DFT results

* L10 PtZn [P4/mmm, tetragonal], (001) plane strained biaxially by -2%: PET-OMat-S (machine-learned potential) (remark: without LO-TO splitting) highest phonon wavenumber at q = 0 (without LO–TO splitting) 195 cm-1
* hexagonal diamond Si: CHGNet 0.3.0 (machine-learned potential) (remark: without LO-TO splitting) highest phonon wavenumber at q = 0 (without LO–TO splitting) 410 cm-1 [measured: highest zone-centre phonon = 516 cm⁻¹ (4-layer polytype, powder, Raman at room temperature)]
* SnFCl [P4/nmm]: PBEsol (remark: without LO-TO splitting) highest phonon wavenumber at q = 0 (without LO–TO splitting) 281 cm-1
* HfLiGe [I4/mmm, tetragonal]: PET-MAD-S 1.6 (machine-learned potential) (remark: without LO-TO splitting) highest phonon wavenumber at q = 0 (without LO–TO splitting) 428 cm-1
* ordered W0.75Mo0.25O3 [P4mm, tetragonal]: PET-OMat-S (machine-learned potential) (remark: without LO-TO splitting) highest phonon wavenumber at q = 0 (without LO–TO splitting) 1013 cm-1
* fluorite-type LuH2, (110) plane strained biaxially by +0.75%: PBEsol (remark: without LO-TO splitting) highest phonon wavenumber at q = 0 (without LO–TO splitting) 1191 cm-1 [measured: unstrained LuH2 (Fm-3m): highest zone-centre phonon = 1200 cm⁻¹ (powder, Raman spectroscopy)]
* ScLuF6 [P2/m], on the lattice of YLuF6: PBEsol (remark: without LO-TO splitting) highest phonon wavenumber at q = 0 (without LO–TO splitting) 465 cm-1
* ZrGeO4 [Cmmm, orthorhombic]: SevenNet-l3i5 (machine-learned potential) (remark: without LO-TO splitting) highest phonon wavenumber at q = 0 (without LO–TO splitting) 740 cm-1 [measured: ZrGeO4 (I41/a): highest zone-centre phonon = 802 cm⁻¹ (powder, Raman spectroscopy)]
* LaSi2NbO8 [I-4m2, tetragonal]: PBE (remark: without LO-TO splitting) highest phonon wavenumber at q = 0 (without LO–TO splitting) 1006 cm-1
* rock-salt PbSe [Fm-3m]: PET-OMat-S (machine-learned potential) (remark: without LO-TO splitting) highest phonon wavenumber at q = 0 (without LO–TO splitting) 26 cm-1 [measured: zone-centre TO phonon = 44 cm⁻¹ (300 K)]
* B2 MgPd, +2% axial strain in the [001] direction: PET-MAD-S 1.6 (machine-learned potential) (remark: without LO-TO splitting) highest phonon wavenumber at q = 0 (without LO–TO splitting) 243 cm-1
* Si3C2Ge [Cmc21]: PET-MAD-S 1.6 (machine-learned potential) (remark: without LO-TO splitting) highest phonon wavenumber at q = 0 (without LO–TO splitting) 786 cm-1
* tetragonal CsO2 [I4/mmm, tetragonal], biaxially strained by -3.6% in the (001) plane, cell otherwise fixed: r2SCAN (remark: without LO-TO splitting) highest phonon wavenumber at q = 0 (without LO–TO splitting) 1192 cm-1 [measured: unstrained CsO2 (I4/mmm): highest zone-centre phonon = 1137 cm⁻¹ (300 K, Raman)]
* fluorite-type CoSi2 [Fm-3m, cubic], -3% axial strain in the [110] direction: LDA (remark: without LO-TO splitting) highest phonon wavenumber at q = 0 (without LO–TO splitting) 364 cm-1
* C15 HfNi2 [Fd-3m]: PET-OMat-S (machine-learned potential) (remark: without LO-TO splitting) highest phonon wavenumber at q = 0 (without LO–TO splitting) 346 cm-1
* ordered TaSi0.5Ge0.5 [Pmmm, orthorhombic]: PBE (remark: without LO-TO splitting) highest phonon wavenumber at q = 0 (without LO–TO splitting) 340 cm-1
* AuAlPt2F12 [P-1, triclinic]: PET-MAD-S 1.6 (machine-learned potential) (remark: without LO-TO splitting) highest phonon wavenumber at q = 0 (without LO–TO splitting) 626 cm-1
* CdN2 [I4/mmm]: r2SCAN (remark: without LO-TO splitting) highest phonon wavenumber at q = 0 (without LO–TO splitting) 2496 cm-1
* ordered ZnSe0.5Te0.5 [P3m1, trigonal], +1.5% shear, axes [1-100] and [0001]: MACE-MPA-0 (machine-learned potential) (remark: without LO-TO splitting) highest phonon wavenumber at q = 0 (without LO–TO splitting) 190 cm-1
* trigonal Te [P3_121, trigonal]: PBE+D3 (remark: without LO-TO splitting) highest phonon wavenumber at q = 0 (without LO–TO splitting) 126 cm-1 [measured: highest zone-centre phonon = 141 cm⁻¹ (Raman at room temperature)]
* rutile (TiO2), +1.8% shear, axes [110] and [001]: PBEsol (remark: without LO-TO splitting) highest phonon wavenumber at q = 0 (without LO–TO splitting) 797 cm-1 [measured: unstrained TiO2 (rutile, P42/mnm): highest zone-centre phonon = 826 cm⁻¹ (single crystal, B2g mode)]
* CdI2-type PtSe2: PBE+D3(BJ) (remark: without LO-TO splitting) highest phonon wavenumber at q = 0 (without LO–TO splitting) 216 cm-1
* ordered In0.5Ga0.5Sb [P3m1, trigonal]: PBE (remark: without LO-TO splitting) highest phonon wavenumber at q = 0 (without LO–TO splitting) 209 cm-1
* ScGe2SbS5 [P3m1, trigonal]: rVV10 (remark: without LO-TO splitting) highest phonon wavenumber at q = 0 (without LO–TO splitting) 313 cm-1